Calculated properties

When hexagonal ScPtAl (P-62m, #189) is calculated with PBEsol, the cell volume per atom is 17 Å3/atom.
We ran PBEsol on tetragonal HfRh2Ga (I4/mmm, #139) and found that its cell volume per atom is 15 Å3/atom.
We ran r2SCAN on rhombohedral Ga2Al3P2Bi3 (R3m, #160) and found that its cell volume per atom is 27 Å3/atom.
We ran r2SCAN on InGaB3P5 (Cm) and found that its cell volume per atom is 16 Å3/atom.
We ran PET-MAD-S 1.6 (machine-learned potential) on rhombohedral ordered Hg0.2Zn0.8S0.2Te0.8 (R3m, #160) (under uniaxial strain of -0.5% in the [1-100] direction) and found that its cell volume per atom is 28 Å3/atom.
When monoclinic ordered Ga0.75Al0.25P0.25Sb0.75 (Cm, #8) is calculated with r2SCAN, the cell volume per atom is 27 Å3/atom.
We ran r2SCAN+D3(BJ) on monoclinic ordered Bi2Te0.75S2.25 (Pm, #6) and found that its cell volume per atom is 28 Å3/atom.
We ran r2SCAN on rhombohedral Ti2Nb5 (R-3m, #166) and found that its cell volume per atom is 18 Å3/atom.
When tetragonal LaGe2TaO8 (I-4m2, #119) is calculated with PET-OMat-S (machine-learned potential), the cell volume per atom is 13 Å3/atom.
When Pb2IrBiO6 (R-3) is calculated with r2SCAN, the cell volume per atom is 14 Å3/atom.
We ran GFN1-xTB (tight binding) on tetragonal ordered In0.5Ga0.5N (P-4m2, #115) and found that its cell volume per atom is 15 Å3/atom.
We ran PET-OMat-S+D3(BJ) (machine-learned potential) on In2Al2N3P (Cm) (+1% uniaxial strain along [001]) and found that its cell volume per atom is 15 Å3/atom.
When trigonal ZrPt2S2Te4 (P3m1, #156) (under 1.5 GPa pressure) is calculated with optPBE-vdW, the cell volume per atom is 24 Å3/atom.
We ran optB88-vdW+U on monoclinic Be2F3I (Cm, #8) and found that its cell volume per atom is 19 Å3/atom.
We ran rSCAN on Nb2C (P-3m1) and found that its cell volume per atom is 14 Å3/atom.
When monoclinic AgIn (P21/m, #11) is calculated with HSE06, the cell volume per atom is 21 Å3/atom.
We ran PET-OMAD-S+D3(BJ) (machine-learned potential) on triclinic ordered InPSTe1.5Se1.5 (P1, #1) (remark: doubtful: it relaxed to a cell whose proportions differ from the given one's by over 8%) and found that its cell volume per atom is 26 Å3/atom.
We ran LAK on ZnGa2Te4 (P-42m) and found that its cell volume per atom is 32 Å3/atom.
We ran HSE06 on rhombohedral ordered In0.6Al0.4As (R3m, #160) (under 2 GPa pressure) and found that its cell volume per atom is 25 Å3/atom.
We ran PBEsol+D3(BJ) on tetragonal ordered Rb0.5Na0.5MgAs (P4mm, #99) and found that its cell volume per atom is 25 Å3/atom.
When corundum V2O3 (R-3c, #167) (ε_biax = -3% in the (10-10) plane) is calculated with PBEsol, the cell volume per atom is 9 Å3/atom. When unstrained V2O3 (R-3c) is measured, the volume is 9.91 Å³/atom (diffraction).
When In2GaAl2P5 (I-4m2) is calculated with OFR2, the cell volume per atom is 22 Å3/atom.
We ran BLYP on wurtzite MgTe and found that its cell volume per atom is 36 Å3/atom. Measurements on it find a volume of 33.00 Å³/atom (diffraction).
We ran MS-B86bl on cubic Ti2WNi (Fm-3m, #225) and found that its cell volume per atom is 15 Å3/atom.
We ran HSE06 on MgCd3S4 (R3m) (-1.5% biaxial strain in the (10-10) plane) and found that its cell volume per atom is 24 Å3/atom.
When hexagonal TaNiGe (P-62m, #189) is calculated with r2SCAN, the cell volume per atom is 14 Å3/atom.
When rhombohedral ordered In0.4Al0.6As0.4Sb0.6 (R3m, #160) (ε_biax = -4.5% in the (0001) plane) is calculated with LDA, the cell volume per atom is 26 Å3/atom.
We ran HSE06 on triclinic CuInSnTe3Se (P1, #1) and found that its cell volume per atom is 32 Å3/atom.
We ran LDA on tetragonal TaPtRhZn (I-4m2, #119) and found that its cell volume per atom is 14 Å3/atom.
We ran SevenNet-l3i5 (machine-learned potential) on monoclinic Ti2TaW5 (C2/m, #12) and found that its cell volume per atom is 16 Å3/atom.
When Ge4Si (R3m) is calculated with r2SCAN, the cell volume per atom is 22 Å3/atom.
We ran PET-OMAD-S+D3(BJ) (machine-learned potential) on trigonal Sn3S5Se (P31m, #157) (ε_biax = -1.5% in the (0001) plane) and found that its cell volume per atom is 21 Å3/atom.